DFT results

At the hybrid DFT (HSE06) level, CuNbO3F (space group P-1, no. 2) (temperature: 300) shows a τ_4ph⁻¹/τ_tot⁻¹ for heat-carrying phonons at room temperature (HSE06, Boltzmann equation) of 13.5 % and a cutoff MFP giving half of the total lattice thermal conductivity at room temperature by the BTE with the HSE06 hybrid functional of 23.8 nm.

At the r2SCAN+rVV10 level, the (101) surface plane of barium magnesium telluride (BaMgTe2) (space group Pnma, no. 62) shows a VBM depth below vacuum of 4.76 eV.

At the r2SCAN+rVV10 level, strontium zirconium trioxide (space group Cmcm, no. 63) shows a volume per atom of 13.8 A^3/atom. In experiments on SrZrO3 (Pnma), the volume is 13.79 Å³/atom (diffraction).

At the DFT (r2SCAN) level, palladium iridium fluoride (PdIr2F9) (space group P321, no. 150) shows a G-modulus of 23 GPa and a Young's modulus of elasticity of 58 GPa.

According to DFT (r2SCAN), LiSiS2 (space group P2/m, no. 10) has a phononic thermal conductivity κ_ph parallel to the crystallographic a axis at room temperature from the BTE at the r2SCAN level of 1.74 W m⁻¹ K⁻¹, a component of the lattice thermal conductivity tensor along b at room temperature (DFT-r2SCAN, BTE) of 4.29 W m⁻¹ K⁻¹, a lattice thermal conductivity κ_L in the c direction at room temperature from the phonon BTE with the r2SCAN functional of 1.21 W m⁻¹ K⁻¹, a κ-weighted median phonon MFP (r2SCAN, BTE, 300 K) of 8.0 nm, a lattice contribution to the thermal conductivity at room temperature (directional average, single isotope per element, r2SCAN + BTE) of 2.47 W m⁻¹ K⁻¹ and a r2SCAN BTE 4ph share of heat-carrying phonon scattering at room temperature of 26.4 %.

At the r2SCAN+U level, nickel palladium fluoride (NiPdF6) (space group R-3, no. 148) shows a phonon mean free path at 50% cumulative lattice thermal conductivity at room temperature (BTE, r2SCAN+U) of 37.5 nm and a Γ_4ph/Γ_total of heat-carrying phonons at room temperature (r2SCAN+U, BTE) of 7.0 %.

At the rev-vdW-DF2 level, Ho2CCl2 (space group P-3m1, no. 164) (remark: 4f moments left out) shows a net magnetic moment μ of 0.00 μB per atom.

At the DFT (r2SCAN) level, barium bismuth oxide (BaBi2O5) (space group Cmcm, no. 63) shows a volume per atom of 17.7 A^3/atom.

At the r2SCAN+U level, SrCo2(AsO4)2 (space group P-1, no. 2) shows a site magnetic moment (max.) of 2.58 μ_B, a μ_0M_s of 0.00 T and a magnetic energy difference ΔE = E_other − E_FM (lowest-energy other order) of -5 meV per magnetic atom.

According to Boltzmann equation in r2SCAN, lanthanum scandium oxide (La3Sc5O12) (space group Ia-3d, no. 230) has an off-diagonal share of the lattice thermal conductivity at room temperature from r2SCAN Boltzmann transport of 23.21 %, a lattice thermal conductivity anisotropy ratio κ_max/κ_min at room temperature (BTE, r2SCAN) of 1.00, a lowest principal lattice thermal conductivity at room temperature from the phonon Boltzmann equation with r2SCAN force constants of 3.76 W m⁻¹ K⁻¹, a mode-averaged phonon linewidth normalized by frequency at room temperature with the r2SCAN meta-GGA of 2.4 % and an average lattice thermal conductivity at room temperature (r2SCAN) of 3.76 W m⁻¹ K⁻¹.

According to the bands' velocities (r2SCAN, with PBEsol's spin-orbit correction), TiTa2Mo (space group Immm) has a ħω_p (r2SCAN, incl. any SOC correction) of 5.45 eV.

At the hybrid DFT (HSE06) level, LaBO3 (space group Pnma) shows a net magnetic moment μ of 0.00 μB per atom.

At the DFT (r2SCAN) level, KSi2N3 (space group Cmc21) shows a G-modulus of 134 GPa and a Young's modulus of elasticity of 328 GPa.

According to DFT (r2SCAN), the (100) surface plane of purple plague (gold dialuminide) has a γ_surf of 1.58 J/m^2.

According to r2SCAN+rVV10, AgCdGaTe3 (space group I-42d) has a net magnetic moment μ of 0.00 μB per atom.

According to r2SCAN+rVV10, bismuth scandium telluride (BiSc4Te3) (space group R3m, no. 160) has a net magnetic moment μ of 0.00 μB per atom.

According to hybrid DFT (HSE06), copper magnesium oxide (CuMg3O4) (space group Pm-3m, no. 221) has a computed minimum direct energy gap of 1.62 eV.

At the hybrid DFT (HSE06) level, zinc telluride (space group F-43m, no. 216) shows a computed minimum direct energy gap of 2.24 eV. Experimentally, it has a band gap of 2.26 eV (298 K).

According to DFT (r2SCAN), lutetium magnesium chromium sulfide (LuMgCrS4) (space group Imma, no. 74) has a G-modulus of 30 GPa and a Young's modulus of elasticity of 80 GPa.

According to r2SCAN+rVV10, anti-K2NiF4-type Sr4P2O has a ρ of 3.90 g/cm^3, an E_compound − E_competing phases of -32 meV per atom and a cohesive energy of the solid of 4.34 eV/atom.

At the perturbation theory (r2SCAN) level, wurtzite-stannite Cu2HgGeS4 (space group Pmn21, no. 31) (temperature: 300, bands: hse06, carriers: holes, doping: 19) shows an ε_∞ (AMSET input) of 9.8.

At the r2SCAN+rVV10 level, magnesium manganese selenide (Mg3MnSe4) (space group P-43m, no. 215) shows a computed energy band gap of 2.73 eV.

At the hybrid DFT (HSE06) level, BaBi2O4 (space group C2/m) shows a volume per atom of 22.6 A^3/atom.

At the DFT (r2SCAN) level, intermetallic NbPt6Ga (space group P4/mmm, no. 123) shows an enthalpy of formation of -0.61 eV/atom.